* Ba2AgSbO6 (I4/m), uniaxially strained by +2.4% along [001], zero transverse strain: SCAN0 calculated smallest direct gap 3.150 eV
* boron nitride (BN) (Fmm2): r2SCAN+rVV10 calculated smallest direct gap 5.178 eV; vs experiment: BN (hexagonal (h-BN), P63/mmc): smallest direct gap 6.45 eV (film, doped, 300 K, photocurrent excitation spectroscopy)
* ScAg2AsS4 (P2/m): PBE0 calculated smallest direct gap 2.129 eV, median energy of the optical transitions 4.516 eV
* LiTaS3 (Pnma), +3% biaxial strain in the (010) plane: r2SCAN meta-GGA calculated smallest direct gap 1.223 eV
* Mg3HgS2Se2 (R3m): DFT-LDA calculated smallest direct gap 1.250 eV
* C8H2Cl4O4 (C2/m), at p = 6 GPa: DD-r2SCANH calculated smallest direct gap 5.351 eV
* Ba3Mg2Cu2As4 (P-3m1), +2% uniaxial strain along [11-20]: TASK calculated smallest direct gap 1.224 eV
* C50H56F4N4S2 (P-1): rMS-RPBEl calculated smallest direct gap 0.472 eV
* dipotassium trisulfide (K2S3) (Cmc21): HSE12 calculated smallest direct gap 2.851 eV
* CsZnInCl6 (P312): GW (G0W0@r2SCAN) calculated smallest direct gap 6.554 eV
* GeC2O4 (C2/c): B1WC calculated smallest direct gap 3.939 eV
* LaAu2ScO4 (C2/m): HSE06 hybrid DFT calculated smallest direct gap 3.381 eV